First-principles data

Compound  Space group  Case  experimental value  Functional  Remark  Result
tetragonal Sn<sub>4</sub>PtPd  P4/mmm, tetragonal  -  -  HISS+SOC  -  theoretical E<sub>gap</sub> 0.00 eV
Fr2K2OI2  I4/mmm  -  -  PET-MAD-S 1.6 (machine-learned potential)  -  volume per atom 43.3 Å^3/atom
rhombohedral ZnYNS  R-3m, rhombohedral  -  -  HSE06+D3(BJ)  -  formation energy from the elements -1.08 eV/atom
TaNb2Au6In3  Cmmm  -  -  PET-OMAD-S (machine-learned potential)  -  formation energy from the elements -0.11 eV/atom
NaLuTe2  R-3m  -  -  PET-OMat-S (machine-learned potential)  -  lowest zone-centre optic mode frequency (negative when imaginary) 86.95 cm^-1; mean κ<sub>lat</sub> (T = 300 K) 1.418 W/(m K); phonon thermal conductivity κ<sub>ph</sub> in the plane normal to c at room temperature 1.715 W/(m K); κ<sub>L</sub>,c(300 K) 0.824 W/(m K); mean κ<sub>lat</sub> of the monoisotopic crystal at room temperature 1.427 W/(m K)
cubic beryllium peroxide  Pa-3, cubic  +2% biaxial strain in the (001) plane  -  r2SCAN meta-GGA  -  volume per atom 6.7 Å^3/atom
trigonal LuBaO<sub>6</sub>I  P312, trigonal  -  -  DFT-LDA  -  theoretical E<sub>gap</sub> 2.19 eV
kesterite copper zinc tin selenide  I-4, tetragonal  +1% biaxial strain in the (001) plane  -  PET-MAD-S 1.6 (machine-learned potential)  -  strain energy E<sub>s</sub> 0.909 meV/atom; mean in-plane normal stress in the tension-positive convention 0.622 GPa
tetragonal dilithium oxide  P4<sub>2</sub>/mnm, tetragonal  +3% biaxial strain in the (001) plane  -  TASK  -  theoretical minimum vertical band gap 5.320 eV
tetragonal Zn<sub>3</sub>MnN  P4/mmm, tetragonal  -  -  DFT (PBEsol)  -  lattice parameter a 4.081 Å; lattice parameter c 3.818 Å; calculated density 6.922 g/cm3; mean nearest-neighbour distance 2.139 Å; mean separation ⟨d⟩ between manganese and its 2 closest neighbors 1.909 Å
tetragonal ordered Mg<sub>0.5</sub>Zn<sub>0.5</sub>S  I-42d, tetragonal  +3% uniaxial strain along [110]  -  r2SCAN meta-GGA  -  volume per atom 21.3 Å^3/atom
monoclinic ordered Cd<sub>0.25</sub>Zn<sub>0.5</sub>Hg<sub>0.25</sub>Se<sub>0.25</sub>Te<sub>0.75</sub>  Cm, monoclinic  -1% biaxial strain in the (001) plane  -  r2SCAN meta-GGA  -  strain energy E<sub>s</sub> 1.010 meV/atom; mean in-plane normal stress in the tension-positive convention -0.540 GPa
tetragonal Co<sub>2</sub>YGe<sub>2</sub>  I4/mmm, tetragonal  +1.5% biaxial strain in the (001) plane  -  MACE-MPA-0 (machine-learned potential)  -  lowest zone-centre optic mode frequency (negative when imaginary) 101.3 cm^-1
V2SiMoC4  P3m1  -1% biaxial strain in the (0001) plane  -  SCAN+rVV10  -  volume per atom 11.3 Å^3/atom
orthorhombic AlZnMn<sub>4</sub>  Cmmm, orthorhombic  -  -  PET-OMat-S (machine-learned potential)  -  lowest zone-centre optic mode frequency (negative when imaginary) 187.4 cm^-1
monoclinic Ga<sub>2</sub>Na<sub>2</sub>O<sub>2</sub>SSe  Pm, monoclinic  -  -  r2SCAN meta-GGA  -  minimum distance from Na to its nearest neighbors 2.340 Å; distance from Na to its farthest first-shell neighbor 2.380 Å
rhombohedral PtTe  R-3m, rhombohedral  -  a = 3.963, c = 19.98 Å (diffraction)  r2SCAN+D3(BJ)  -  lattice parameter a 3.956 Å; lattice parameter c 20.21 Å; calculated density 11.73 g/cm3; mean nearest-neighbour distance 2.598 Å; minimum distance from Pt to its nearest neighbors 2.598 Å; distance from Pt to its farthest first-shell neighbor 2.725 Å
In2AlGaSe4  I-42m  -  -  DFT-LDA  -  density of states within about 0.2 eV of the Fermi energy 0.115 states/eV per atom
tetragonal MoTi<sub>2</sub>In  P4/mmm, tetragonal  -  -  vdW-DF3-opt2  -  formation energy from the elements -0.26 eV/atom
trigonal GaB<sub>2</sub>N<sub>2</sub>P  P3m1, trigonal  -  -  HSE06 hybrid DFT  doubtful: it includes the strain energy of another functional's geometry  formation energy from the elements -0.13 eV/atom
trigonal SnInPdMg  P3m1, trigonal  -  -  PET-MAD-S 1.6 (machine-learned potential)  -  elastic modulus C<sub>44</sub> 18.97 GPa; Poisson's ratio from the Hill-averaged bulk and shear moduli 0.340; longitudinal sound velocity v<sub>l</sub> (polycrystalline) 3.659 km s⁻¹; speed of sound (shear waves, polycrystal) 1.800 km s⁻¹; θ<sub>D</sub> from elastic constants 211.7 K
orthorhombic ordered TaW<sub>1.5</sub>Mo<sub>0.5</sub>  Amm2, orthorhombic  -  -  r2SCAN meta-GGA  -  calculated density 16.99 g/cm3; mean nearest-neighbour distance 2.730 Å; lattice parameter a 4.531 Å; b 3.201 Å; lattice parameter c 13.61 Å; mean separation ⟨d⟩ between tungsten and its 8 closest neighbors 2.767 Å
Ta3Nb2Rh  P4/mmm  -  -  SevenNet-l3i5 (machine-learned potential)  without LO-TO splitting  highest Γ-point phonon frequency 196 cm^-1
hexagonal AlMoTi  P6<sub>3</sub>/mmc, hexagonal  -  -  SCAN+rVV10  -  formation energy from the elements -0.30 eV/atom